{"compound": "Th2O(PO4)2", "space_group": "Cmce", "method": "DFT-r2SCAN", "highest phonon frequency [cm-1]": 1224, "mean phonon frequency [cm-1]": 438, "Debye temperature of the mean phonon frequency [K]": 840, "widest phonon gap [cm-1]": 182, "zero point energy [meV/atom]": 81.5, "isochoric specific heat at 298 K [J/(g K)]": 0.336}
{"compound": "AgGaTeSe", "space_group": "Cc", "method": "r²SCAN+rVV10", "highest phonon frequency [cm-1]": 255, "highest longitudinal phonon frequency at gamma [cm-1]": 255, "mean phonon frequency [cm-1]": 128, "Debye temperature of the mean phonon frequency [K]": 245, "widest phonon gap [cm-1]": 29, "zero point energy [meV/atom]": 23.7}
{"compound": "monoclinic Bi₂CoMnO₆", "space_group": "C2/c, #15", "method": "r²SCAN+U", "highest phonon frequency [cm-1]": 629, "mean phonon frequency [cm-1]": 309, "Debye temperature of the mean phonon frequency [K]": 593, "widest phonon gap [cm-1]": 0, "zero point energy [meV/atom]": 57.5, "isochoric specific heat at 298 K [J/(g K)]": 0.321}
{"compound": "tetragonal GaPSe₄", "space_group": "I4̄, #82", "method": "r²SCAN+rVV10", "highest phonon frequency [cm-1]": 456, "highest longitudinal phonon frequency at gamma [cm-1]": 440, "mean phonon frequency [cm-1]": 185, "Debye temperature of the mean phonon frequency [K]": 355, "widest phonon gap [cm-1]": 130, "zero point energy [meV/atom]": 34.4}
{"compound": "Ga2AlAsTe3", "space_group": "Cm", "method": "r²SCAN+rVV10", "highest phonon frequency [cm-1]": 379, "highest longitudinal phonon frequency at gamma [cm-1]": 377, "mean phonon frequency [cm-1]": 157, "Debye temperature of the mean phonon frequency [K]": 301, "widest phonon gap [cm-1]": 24, "zero point energy [meV/atom]": 29.2}
{"compound": "monoclinic CaLa₂RhO₆", "space_group": "P2₁/c, #14", "method": "DFT-r2SCAN", "remark": "may be too low, without LO-TO splitting", "highest phonon frequency [cm-1]": 643}
{"compound": "rhombohedral Sr₃IrO₆", "space_group": "R3̄, #148", "method": "DFT-r2SCAN", "highest phonon frequency [cm-1]": 703, "mean phonon frequency [cm-1]": 305, "Debye temperature of the mean phonon frequency [K]": 585, "widest phonon gap [cm-1]": 80, "zero point energy [meV/atom]": 56.7, "isochoric specific heat at 298 K [J/(g K)]": 0.368}
{"compound": "perovskite KZnF₃", "measured": "Debye temperature 437 K (from elastic constants, quoted as experimental)", "method": "DFT-r2SCAN", "highest phonon frequency [cm-1]": 535, "highest longitudinal phonon frequency at gamma [cm-1]": 497, "mean phonon frequency [cm-1]": 215, "Debye temperature of the mean phonon frequency [K]": 412, "widest phonon gap [cm-1]": 27, "zero point energy [meV/atom]": 40.0}
{"compound": "rhombohedral Ag₆SiF₁₂", "space_group": "R3̄, #148", "method": "DFT-r2SCAN", "remark": "may be too low, without LO-TO splitting", "highest phonon frequency [cm-1]": 686}
{"compound": "NaCuMnSe2", "space_group": "P3m1", "method": "DFT-r2SCAN", "highest phonon frequency [cm-1]": 263, "mean phonon frequency [cm-1]": 135, "Debye temperature of the mean phonon frequency [K]": 258, "widest phonon gap [cm-1]": 10, "zero point energy [meV/atom]": 25.0, "isochoric specific heat at 298 K [J/(g K)]": 0.400}
{"compound": "triclinic Ca₂AgF₆", "space_group": "P1̄, #2", "method": "DFT-r2SCAN", "highest phonon frequency [cm-1]": 473, "highest longitudinal phonon frequency at gamma [cm-1]": 473, "mean phonon frequency [cm-1]": 243, "Debye temperature of the mean phonon frequency [K]": 466, "widest phonon gap [cm-1]": 0, "zero point energy [meV/atom]": 45.2}
{"compound": "cubic K₃Sb", "method": "r²SCAN+rVV10", "highest phonon frequency [cm-1]": 145, "highest longitudinal phonon frequency at gamma [cm-1]": 132}
{"compound": "Ag2CuMnF8", "space_group": "I-4m2", "method": "r²SCAN+U", "remark": "has imaginary modes; may be too low, without LO-TO splitting", "highest phonon frequency [cm-1]": 635}
{"compound": "orthorhombic Zn₂BeO₃", "space_group": "Imm2, #44", "method": "DFT-r2SCAN", "highest phonon frequency [cm-1]": 883, "highest longitudinal phonon frequency at gamma [cm-1]": 883, "mean phonon frequency [cm-1]": 407, "Debye temperature of the mean phonon frequency [K]": 781, "widest phonon gap [cm-1]": 0, "zero point energy [meV/atom]": 75.7}
{"compound": "La6ZrO12", "space_group": "R-3", "method": "DFT-r2SCAN", "remark": "has imaginary modes; may be too low, without LO-TO splitting", "highest phonon frequency [cm-1]": 610}
{"compound": "hexagonal SnNb₃O₆", "space_group": "P6₃/mcm, #193", "method": "DFT-r2SCAN", "remark": "has imaginary modes; may be too low, without LO-TO splitting", "highest phonon frequency [cm-1]": 668}
{"compound": "Ni2Ge3O8", "space_group": "C2/m", "method": "r²SCAN+U", "highest phonon frequency [cm-1]": 784, "mean phonon frequency [cm-1]": 412, "Debye temperature of the mean phonon frequency [K]": 790, "widest phonon gap [cm-1]": 18, "zero point energy [meV/atom]": 76.6, "isochoric specific heat at 298 K [J/(g K)]": 0.499}
{"compound": "orthorhombic K₂Te₃", "space_group": "Pnma, #62", "method": "r²SCAN+rVV10", "highest phonon frequency [cm-1]": 166, "highest longitudinal phonon frequency at gamma [cm-1]": 166, "mean phonon frequency [cm-1]": 90, "Debye temperature of the mean phonon frequency [K]": 172, "widest phonon gap [cm-1]": 7, "zero point energy [meV/atom]": 16.7}
{"compound": "monoclinic BaSr₂CaSe₄", "space_group": "P2/m, #10", "method": "r²SCAN+rVV10", "highest phonon frequency [cm-1]": 219, "highest longitudinal phonon frequency at gamma [cm-1]": 219, "mean phonon frequency [cm-1]": 119, "Debye temperature of the mean phonon frequency [K]": 229, "widest phonon gap [cm-1]": 0, "zero point energy [meV/atom]": 22.2}
{"compound": "rhombohedral Zn₂GaCr₃Se₈", "space_group": "R3̄m, #166", "method": "DFT-r2SCAN", "highest phonon frequency [cm-1]": 294, "highest longitudinal phonon frequency at gamma [cm-1]": 294, "mean phonon frequency [cm-1]": 171, "Debye temperature of the mean phonon frequency [K]": 328, "widest phonon gap [cm-1]": 0, "zero point energy [meV/atom]": 31.8}
{"compound": "rhombohedral Rb₃(CO₃)F", "space_group": "R3̄c, #167", "method": "DFT-r2SCAN", "highest phonon frequency [cm-1]": 1440, "highest longitudinal phonon frequency at gamma [cm-1]": 1440, "mean phonon frequency [cm-1]": 343, "Debye temperature of the mean phonon frequency [K]": 657, "widest phonon gap [cm-1]": 413, "zero point energy [meV/atom]": 63.7}
{"compound": "GaRhSe3", "space_group": "Pnma", "method": "r²SCAN+rVV10", "highest phonon frequency [cm-1]": 296, "highest longitudinal phonon frequency at gamma [cm-1]": 296, "mean phonon frequency [cm-1]": 176, "Debye temperature of the mean phonon frequency [K]": 337, "widest phonon gap [cm-1]": 9, "zero point energy [meV/atom]": 32.7}
{"compound": "monoclinic LuMoO₄", "space_group": "C2/c, #15", "method": "r²SCAN+U", "highest phonon frequency [cm-1]": 840, "highest longitudinal phonon frequency at gamma [cm-1]": 822, "mean phonon frequency [cm-1]": 363, "Debye temperature of the mean phonon frequency [K]": 696, "widest phonon gap [cm-1]": 14, "zero point energy [meV/atom]": 67.5}
{"compound": "rhombohedral ZnNi₄O₈", "space_group": "R3̄m, #166", "method": "r²SCAN+U", "remark": "may be too low, without LO-TO splitting", "highest phonon frequency [cm-1]": 678}
{"compound": "PSe", "space_group": "C2/m", "method": "r²SCAN+rVV10", "highest phonon frequency [cm-1]": 471, "mean phonon frequency [cm-1]": 210, "Debye temperature of the mean phonon frequency [K]": 404, "widest phonon gap [cm-1]": 156, "zero point energy [meV/atom]": 39.1, "isochoric specific heat at 298 K [J/(g K)]": 0.404}
{"compound": "triclinic TlSbH₂Cl₈", "space_group": "P1̄, #2", "method": "r²SCAN+rVV10", "highest phonon frequency [cm-1]": 2687, "highest longitudinal phonon frequency at gamma [cm-1]": 2687, "mean phonon frequency [cm-1]": 308, "Debye temperature of the mean phonon frequency [K]": 591, "widest phonon gap [cm-1]": 2217, "zero point energy [meV/atom]": 57.3}
{"compound": "orthorhombic NiGaS₂", "space_group": "I2₁2₁2₁, #24", "method": "DFT-r2SCAN", "remark": "may be too low, without LO-TO splitting", "highest phonon frequency [cm-1]": 374}
{"compound": "distorted perovskite CaHfS₃", "method": "DFT-r2SCAN", "highest phonon frequency [cm-1]": 416, "mean phonon frequency [cm-1]": 194, "Debye temperature of the mean phonon frequency [K]": 371, "widest phonon gap [cm-1]": 60, "zero point energy [meV/atom]": 36.0, "isochoric specific heat at 298 K [J/(g K)]": 0.364}
{"compound": "triclinic Sr₄Ru₄O₁₁", "space_group": "P1, #1", "method": "DFT-r2SCAN", "remark": "may be too low, without LO-TO splitting", "highest phonon frequency [cm-1]": 679}
{"compound": "rhombohedral Mg₂FeSbO₆", "space_group": "R3, #146", "method": "r²SCAN+U", "highest phonon frequency [cm-1]": 734, "highest longitudinal phonon frequency at gamma [cm-1]": 727, "mean phonon frequency [cm-1]": 392, "Debye temperature of the mean phonon frequency [K]": 752, "widest phonon gap [cm-1]": 53, "zero point energy [meV/atom]": 72.9}
{"compound": "Ba3Co2RuO9", "space_group": "Cm", "method": "r²SCAN+U", "highest phonon frequency [cm-1]": 736, "highest longitudinal phonon frequency at gamma [cm-1]": 731, "mean phonon frequency [cm-1]": 324, "Debye temperature of the mean phonon frequency [K]": 622, "widest phonon gap [cm-1]": 13, "zero point energy [meV/atom]": 60.3}
{"compound": "Dy2Tc2O7", "space_group": "Fd-3m", "method": "DFT-r2SCAN", "highest phonon frequency [cm-1]": 761, "mean phonon frequency [cm-1]": 345, "Debye temperature of the mean phonon frequency [K]": 663, "widest phonon gap [cm-1]": 40, "zero point energy [meV/atom]": 64.2, "isochoric specific heat at 298 K [J/(g K)]": 0.336}